At the r2SCAN+D4 level, gallium germanium telluride (R-3m) shows a volume of 27.8 Å³/atom.
According to DFT (r2SCAN), beta-diniobium carbide has an elongation of the equilibrium shape of 1.03, a flatness of the equilibrium shape of 1, a share of the equilibrium shape on its main form of face of 40 %, a mean surface energy of the equilibrium shape of 2.85 J/m², a formation energy of a 5 nm particle of -0.257 eV per atom and a sphericity of the equilibrium shape of 0.95.
According to r2SCAN+rVV10, CoGa15Si8Te8 (C2) has a magnetic moment of 0.00 μB/atom.
According to DFT (r2SCAN), KTiTaO5 (Pnma) has a formation energy of -3.02 eV/atom.
According to DFT (r2SCAN), the (010) surface of AuPdY (Cmcm) has a surface energy of 1.17 J/m2.
At the hybrid DFT (HSE06) level, Ca3GeN3 (R-3) shows a computed least direct gap of 1.67 eV, a density of 3.45 g/cm³ and an energy above competing phases of -9 meV/atom.
At the DFT (r2SCAN) level, Al2MnSi (P6_3/mmc) shows a shear modulus of 86 GPa and a Young's modulus of 211 GPa.
At the DFT (r2SCAN) level, Hf2GaO (P63/mmc) shows a volume of 15.2 Å³/atom.
At the DFT (r2SCAN) level, CdTe3Zn2 (Imm2) shows a density of 5.66 g/cm³, an energy above competing phases of 7 meV/atom and a cohesive energy of 2.37 eV/atom.
At the G₀W₀@r2SCAN (with r2SCAN's spin-orbit coupling added) level, AgAl5S8 (F-43m) shows a computed least direct gap by G0W0 with spin-orbit coupling of 2.91 eV and a computed excess of the least direct gap over the band gap by G0W0 with spin-orbit coupling of 0.05 eV.
At the DFT (r2SCAN) level, Cu2Ga2STe3 (C2) shows an electronic permittivity by r2SCAN of 10.79.
At the hybrid DFT (HSE06) level, BiNaSSe (C2/m) shows a computed least direct gap of 1.12 eV and a computed band gap with spin-orbit coupling of 0.55 eV.
At the hybrid DFT (HSE06) level, CdAs2 (P43212) shows a magnetic moment of 0.00 μB/atom.
At the hybrid DFT (HSE06) level, ordered CdSe0.5S0.5 (P3m1) shows a computed least direct gap of 1.72 eV.
According to r2SCAN+U, O48Si16TiW7 (C2) has a shear modulus of 36 GPa and a Young's modulus of 96 GPa.
According to DFT (r2SCAN), the (110) surface of Ga2Li2Se3Te (C2) has a surface energy of 0.42 J/m2.
At the DFT (r2SCAN) level, the (02-21) surface of Ge4Ni6Sc (R-3m) (remark: perhaps lowered by a distortion) shows a surface energy of 1.33 J/m2.
At the hybrid DFT (HSE06) level, Dy2SSe2 (Immm) (remark: 4f levels left out) shows a computed least direct gap of 2.29 eV and a computed band gap with spin-orbit coupling of 1.66 eV.
According to DFT (r2SCAN), the (101) surface of Al2Cu2STe3 (C2) has a surface energy of 0.42 J/m2.
At the DD-RSH-CAM with spin-orbit coupling level, Ag2GeIn2Se6 (Cc) shows a computed band gap of 1.90 eV. Experiment gives it an optical gap of 1.55 eV (single crystal, 300 K).
According to DFT (r2SCAN), CuCdAlTe3 (I-42d) has an electronic permittivity by r2SCAN of 8.28.
At the the study of a defect (r2SCAN, against HSE06's band edges) level, a Ge_{Ta} center in ferroelectric lithium tantalate (R3c) shows a defect's formation energy in mid-gap, under the growth that favours it of 0.69 eV.
According to DFT (r2SCAN), monoclinic neodymium niobate has a volume of 13.4 Å³/atom. In experiments on it, the volume is 13.22 Å³/atom (diffraction).
According to DFT (r2SCAN), copper cadmium tin sulfide (Pmn2_1) has a density of 4.77 g/cm³, an energy above competing phases of 9 meV/atom and a cohesive energy of 3.50 eV/atom. As measured, Cu2CdSnS4 (stannite, I-42m) has a density of 4.778 g/cm³ (300 K, X-ray).
At the DFT (r2SCAN) level, Co3Ga4 (R-3m) shows a shear modulus of 76 GPa and a Young's modulus of 194 GPa.
According to the study of a defect in HSE06 (with r2SCAN+rVV10's lattice and size correction), an O_{N} center in CN4Si2 (Aea2) has a defect's acceptor level by HSE06, above the valence-band top of 3.90 eV, a defect's deepest level by HSE06, from the nearer band edge of 2.83 eV and a dopant donor level below the conduction-band bottom, by HSE06 of 2.98 eV.
At the hybrid DFT (HSE06) level, O3PrY (Pnma) (remark: 4f levels left out) shows a computed band gap of 6.27 eV.
At the DFT (r2SCAN) level, interstitial N in RuO3 (P6322) shows a volume that one added N atom takes up of 11.2 Å³ and a change of the cell's net moment with one N atom added of 0.00 μB.
At the DFT-PBEsol level, C3Si2Ti5 (R-3m) shows a density of 4.55 g/cm³, an energy above competing phases of 5 meV/atom and a states at Fermi level of 0.29 per eV per atom.
According to DFT (r2SCAN), a Va_{Sn}[0] center in AuNiSn2 (P-3m1) (at the Sn-rich extreme) has a formation energy of 1.88 eV.
At the DFT (r2SCAN) level, the (0001) surface of In2Mg2Te5 (P-3m1) shows an ionization potential of 4.93 eV.
According to DFT (r2SCAN), the (101) surface of BeGa2S4 (I-42m) has a surface energy of 0.68 J/m2.